First-principles data

cubic Sr4CuFe3O12 in Im-3m, No. 229
functional: r2SCAN+U
mean atomic volume: 11 Å³/atom

triclinic V5C2 in P-1, No. 2
functional: OFR2
mean atomic volume: 11 Å³/atom

SrGeSe2 in P21/c
functional: HSE06+D3
mean atomic volume: 26 Å³/atom

monoclinic NbMoSi4 in P2, No. 3
functional: r2SCAN meta-GGA
mean atomic volume: 14 Å³/atom

Cu2CdGeTeSe3 in Cm
functional: r2SCAN+rVV10
mean atomic volume: 24 Å³/atom

tetragonal MgCdZn2O4 in I-42m, No. 121
functional: r2SCAN meta-GGA
mean atomic volume: 13 Å³/atom

In7GaAl24P32 in P-43m
functional: r2SCANh
mean atomic volume: 21 Å³/atom

Ti5Sn2N3 in R-3m
functional: r2SCAN+rVV10
mean atomic volume: 13 Å³/atom

triclinic NaAg15Al16Se8S24 in P1, No. 1
functional: r2SCANh
mean atomic volume: 22 Å³/atom

cubic VFe64Si63 in Pm-3m, No. 221
functional: r2SCAN meta-GGA
mean atomic volume: 10 Å³/atom

cubic MnO2 (manganese dioxide) in Fd-3m, No. 227
functional: r2SCAN+U
mean atomic volume: 11 Å³/atom
lab value: MnO2 (P42/mnm): volume 9.26 Å³/atom (diffraction)

orthorhombic ScSe2S in Cmcm, No. 63
functional: r2SCAN+D4
mean atomic volume: 20 Å³/atom

trigonal CuCrAs2S6 in P-31c, No. 163
functional: r2SCAN+rVV10
mean atomic volume: 20 Å³/atom

Ga2SnTe in I-42d
functional: r2SCAN+rVV10
mean atomic volume: 30 Å³/atom

triclinic LaLuTa2(PO4)4(SO4)2 in P1, No. 1
functional: HSE06 hybrid DFT
mean atomic volume: 16 Å³/atom

rhombohedral Ni3Bi2Se2 in R-3m, No. 166
functional: r2SCAN+rVV10
mean atomic volume: 19 Å³/atom
lab value: Ni3Bi2Se2 (C2/m): volume 19.37 Å³/atom (diffraction)